DFT results

Within DFT (r2SCAN), ScNi9In2 in R-3m is found to have an average volume per atom of 13.0 Å³/atom. Sr8MgGa2 in C2/m was studied in DFT (r2SCAN), where its average volume per atom equals 42.8 Å³/atom. Within DFT (r2SCAN), PdPt5Ga2 in Pbam is found to have an average volume per atom of 14.9 Å³/atom. Cd5ZnBr12 in C2/m was studied in r2SCAN+rVV10, where its average volume per atom equals 28.1 Å³/atom. Experimentally, C12H20N2NiO12 (P-1) has a volume of 8.73 Å³/atom (100 K, diffraction). C12H20N2NiO12 in P-1 was studied in r2SCAN+U+rVV10, where its average volume per atom equals 8.3 Å³/atom. IrZn2 in I4/mmm was studied in DFT (r2SCAN), where its average volume per atom equals 13.6 Å³/atom. Within DFT (r2SCAN), Li2B6O9F2 in Cc is found to have an average volume per atom of 10.3 Å³/atom. Within r2SCAN+rVV10, Sr3AuI3 in P2_1/m is found to have an average volume per atom of 39.9 Å³/atom. Within DFT (r2SCAN), SrIrCuAl5 in Imm2 is found to have an average volume per atom of 18.4 Å³/atom. Within r2SCAN+rVV10, LuSe2Br2 in P-1 is found to have an average volume per atom of 31.1 Å³/atom. Ni2Zn in C2/m was studied in DFT (r2SCAN), where its average volume per atom equals 11.2 Å³/atom. RbNaPbCl6 in P312 was studied in r2SCAN+rVV10, where its average volume per atom equals 32.0 Å³/atom. Within DFT (r2SCAN), CaIr2AlSi in P4/nmm is found to have an average volume per atom of 17.2 Å³/atom. Tl5Br2F3 in C2/m was studied in r2SCAN+rVV10, where its average volume per atom equals 25.6 Å³/atom. Sn3S2I2 in C2/m was studied in r2SCAN+rVV10, where its average volume per atom equals 31.5 Å³/atom. Within r2SCAN+U+rVV10, KTl2CuCl5 in I4cm is found to have an average volume per atom of 26.5 Å³/atom.